We ran r²SCAN+rVV10 on PtRhSe4 in P2/m and found that its volume is 19.9 Å³/atom.
We ran DFT-r2SCAN on a randomly substituted solid solution of Ta0.75Nb2.25B4 in Immm, #71 and found that its volume is 10.4 Å³/atom.
When a randomly substituted solid solution of Bi2S0.312Se2.688 in Pnma, #62 is calculated with r²SCAN+rVV10, the volume is 28.1 Å³/atom.
When h-BN is calculated with r²SCAN+rVV10, the volume is 8.8 Å³/atom. In the lab, BN (P63/mmc) shows a volume of 9.04 Å³/atom (diffraction).
We ran DFT-r2SCAN on NiNb3S6 in P6322 and found that its volume is 17.4 Å³/atom. Measurements on it find a volume of 17.12 Å³/atom (diffraction).
When a randomly substituted solid solution of SrGe0.125Si0.875O3 in C2/c, #15 is calculated with DFT-r2SCAN, the volume is 15.0 Å³/atom.
When a randomly substituted solid solution of Cr0.125Zn0.875O in P6_3mc, #186 is calculated with DFT-r2SCAN, the volume is 11.8 Å³/atom.
We ran DFT-r2SCAN on tetragonal Y14ScIn intermetallic in P4/mmm, #123 and found that its volume is 31.8 Å³/atom.
When trigonal CeAs2O6F2 in P-3m1, #164 is calculated with r²SCAN+rVV10, the volume is 14.5 Å³/atom.
We ran r²SCAN+rVV10 on a randomly substituted solid solution of Ti0.238V0.762Te2 in C2/m, #12 and found that its volume is 26.2 Å³/atom.
We ran r²SCAN+rVV10 on orthorhombic BaS6 (barium sulfide) in Pbca, #61 and found that its volume is 25.1 Å³/atom.
When a randomly substituted solid solution of Sr2.25Ba0.75GeO in Pnma, #62 is calculated with r²SCAN+rVV10, the volume is 26.7 Å³/atom.
We ran DFT-r2SCAN on orthorhombic In2TiO5 (indium titanium oxide) in Pnma, #62 and found that its volume is 11.9 Å³/atom.
We ran DFT-r2SCAN on a randomly substituted solid solution of Y5Ge1.5Ga1.5 in P6_3/mcm, #193 and found that its volume is 25.8 Å³/atom.
We ran r²SCAN+U on monoclinic Y5W2O12 (yttrium tungsten oxide) in C2/m, #12 and found that its volume is 13.2 Å³/atom.
When a random alloy of Bi2.571Sb1.429GeTe7 in P-3m1 is calculated with r²SCAN+rVV10, the volume is 32.9 Å³/atom.
When a randomly substituted solid solution of ZnGa1.5Al0.5O4 in Fd-3m, #227 is calculated with DFT-r2SCAN, the volume is 10.1 Å³/atom.
We ran r²SCAN+U on pyrochlore Mn2In2O7 and found that its volume is 10.5 Å³/atom.
When trigonal Ti2TaS6 (titanium tantalum sulfide) in P-31m, #162 is calculated with r²SCAN+rVV10, the volume is 19.3 Å³/atom.
When triclinic Au2Sb3Xe2F19 in P-1, #2 is calculated with r²SCAN+rVV10, the volume is 16.9 Å³/atom.
When a randomly substituted solid solution of Pd0.25V0.75F3 in C2/c, #15 is calculated with r²SCAN+U, the volume is 12.8 Å³/atom.
We ran r²SCAN+rVV10 on orthorhombic Ge2O3(SO4) in Pmn2_1, #31 and found that its volume is 14.0 Å³/atom.
When a randomly substituted solid solution of Mg0.367Cd0.633CN2 in R-3m, #166 is calculated with DFT-r2SCAN, the volume is 12.3 Å³/atom.
When a randomly substituted solid solution of Rh0.125Sn0.875S in Pnma, #62 is calculated with r²SCAN+rVV10 (remark: The cell didn't keep the structure that is given, since its atoms moved up to 1.4 Å from their sites, so its values are those of a distorted form), the volume is 23.8 Å³/atom.
When a randomly substituted solid solution of ZnSnP0.75As1.25 in I-42d, #122 is calculated with r²SCAN+rVV10, the volume is 23.9 Å³/atom.
We ran r²SCAN+U+rVV10 on rhombohedral CaMn3Cl8 (calcium manganese chloride) in R-3m, #166 and found that its volume is 24.0 Å³/atom.
When a randomly substituted solid solution of Mn0.5Mg0.5V2O4 in I4_1/a, #88 is calculated with r²SCAN+U, the volume is 10.9 Å³/atom.
When Bi4Se2S in R-3m is calculated with r²SCAN+rVV10, the volume is 29.9 Å³/atom.
We ran r²SCAN+rVV10 on a randomly substituted solid solution of CuGa0.75Al0.25Te2 in I-42d, #122 and found that its volume is 26.9 Å³/atom.
When a randomly substituted solid solution of Mg0.75Zn0.25GeP2 in I-42d, #122 is calculated with DFT-r2SCAN, the volume is 21.5 Å³/atom.
We ran DFT-r2SCAN on a random alloy of Pt0.25Pd0.75S in P42/m and found that its volume is 17.4 Å³/atom.
We ran r²SCAN+rVV10 on BaNiIn in P21/m and found that its volume is 28.2 Å³/atom.